Computed values

Crystal, Space group, Case, experiment, Functional, Remark, Result
Co-Ni-Cu compound CoNiCu, P3m1, "(11-20) surface plane, slab thickness = 4.9 Å", -, DFT-PBEsol, -, specific surface energy 2.46 J/m2
AlBN2, R3m, "(11-20) surface, 7.2 Å film", -, HSE06@PBE, -, IP 5.76 eV
hafnium titanium niobium nitride HfTiNbN3, Imm2, "(010) surface plane, slab thickness = 4.4 Å", -, vdW-DF, doubtful: it includes the strain energy of another functional's geometry, specific surface energy 1.24 J/m2
Pt-Cu compound PtCu2, C2/m, "(100) surface plane, slab thickness = 4.0 Å", -, DFT-PBE, -, specific surface energy 1.79 J/m2
BiSbSnTe4, -, "neutral tellurium vacancy (next to 3 Sb and 3 Sn) in a sheet, periodic cell with 28 atoms", -, LAK, -, IP 4.21 eV
Ge3Si2Sn, Pmn21, -, -, DFT-PBEsol, -, average volume per atom 23.5 Å3/atom
δ-NW(11-20) surface, P-6m2, slab thickness = 7.1 Å, -, DFT-PBE, doubtful: it includes the strain energy of another functional's geometry, specific surface energy 1.72 J/m2
Co-Cu-Al compound CoCuAl2, -, "(110)-cut slab, t ≈ 10 Å, outermost Al atoms replaced with In", -, DFT-PBEsol, -, mean nearest-neighbour (NN) spacing 2.452 Å; vertical distance between the top and bottom atoms 9.110 Å; shortest interatomic distance between a substituted site and the remainder of the film 2.559 Å
AsB2Sb, P-4m2, -, -, GLLB-SC, -, computed band gap 1.21 eV
cobalt tungsten phosphide CoWP, Pnma, "(001) surface plane, slab thickness = 10.1 Å", -, DFT-PBE, -, average DOS within approximately ±0.2 eV of the Fermi level 0.653 states/eV per atom
HfS4Se2Sn2, P3m1, -, -, r2SCAN+rVV10, -, computed width of the largest electronic gap close to EF 0.896 eV; computed energy of the lowest unoccupied state relative to the highest occupied state 0.896 eV
GeO6SiSn, P1, -, -, rigid-ion Morse (force field), -, compression modulus 13 GPa
PtPdSe4, P21/c, "Au substituting for Pd, 1 in 4", -, PET-OMAD-S (machine-learned potential), doubtful: it includes the strain energy of another functional's geometry, ΔE_sub 0.87 eV
Hf3CN2, C2/m, "neutral Hf vacancy (site 2 of 2), 30-atom cell, from the pure elements", -, DFT-r2SCAN, -, defect formation enthalpy ΔHf 3.54 eV
tungsten germanide WGe2, I4/mmm, "(110) surface plane, slab thickness = 9.4 Å", -, DFT (LDA), -, WF 4.66 eV
molybdenum chromium nitride Mo3CrN4, P-6m2, "(11-20) surface plane, slab thickness = 4.2 Å", -, DFT-PBE, doubtful, specific surface energy 2.22 J/m2
B1 OZn(001) surface, -, slab thickness = 6.4 Å, OZn (P63mc): electron affinity = 4.5 eV, HSE06@PBE, -, conduction band minimum below the vacuum level 3.99 eV
GeSi4, R-3m, "neutral Si vacancy (site 2 of 4), 30-atom cell", -, DFT-PBE, -, computed energy of the lowest unoccupied state relative to the highest occupied state 0.000 eV
Mo6InAs, Pm-3, "neutral O interstitial, 32-atom cell", -, DFT-PBEsol, -, maximum host-atom displacement 0.305 Å
CdBiS2Br, C2/m, "(010) surface, 8.0 Å film", -, DFT-PBEsol, -, IP 6.15 eV
face-centered cubic Al(111) surface, -, slab thickness = 4.7 Å, -, DFT-r2SCAN, doubtful, average DOS within approximately ±0.2 eV of the Fermi level 0.560 states/eV per atom
Ba-Cu compound BaCu, P63/mmc, "(10-10) surface plane, slab thickness = 11.6 Å", BaCu (P63/mmc): work function = 2.5 eV, DFT-PBE, -, WF 2.66 eV
HfVSe4, P2/m, -, -, r2SCAN+rVV10, -, average DOS within approximately ±0.2 eV of the Fermi level 0.352 states/eV per atom; degree of spin polarisation around EF 63.66 %; largest on-site spin moment 1.476 μB
InGaO3, R32, "N substituting for O (next to 2 Ga), 1 in 24", -, DFT-PBEsol, -, total spin magnetic moment of the cell 1 μB; largest on-site spin moment 0.559 μB
Ge3Si, R-3m, "neutral silicon vacancy, periodic cell with 32 atoms", -, DFT-PBEsol, -, average displacement of first-nearest-neighbor atoms away from the defect site -0.542 Å; maximum host-atom displacement 2.023 Å
ScTaC2, R-3m, "(11-20) surface, 9.5 Å film", -, DFT-PBE, -, average DOS within approximately ±0.2 eV of the Fermi level 0.278 states/eV per atom
RuCu4Al10, R-3m, -, -, RPBE, doubtful: it includes the strain energy of another functional's geometry, E_f -0.20 eV atom⁻¹
Ge4Te3S, -, sheet, -, DFT-PBEsol, -, conduction band minimum below the vacuum level 3.52 eV
strontium zinc nitride SrZn2N2, P-3m1, "(11-20) surface plane, slab thickness = 5.4 Å", -, DFT-r2SCAN, -, specific surface energy 1.26 J/m2
vanadium niobium oxide VNbO4, Pmma, -, -, MACE-MPA-0 (machine-learned potential), -, average volume per atom 18.9 Å3/atom
Y3Sc2InN6, P3m1, -, -, DFT-PBEsol, -, computed width of the largest electronic gap close to EF 0.422 eV; computed energy of the lowest unoccupied state relative to the highest occupied state 0.422 eV
Ge2HfS2Zr, P4mm, "bromine dopant on a sulfur site (next to 4 Hf and 1 Zr), 1 out of 8", -, SCAN, -, average DOS within approximately ±0.4 eV of the Fermi level 0.227 states/eV per atom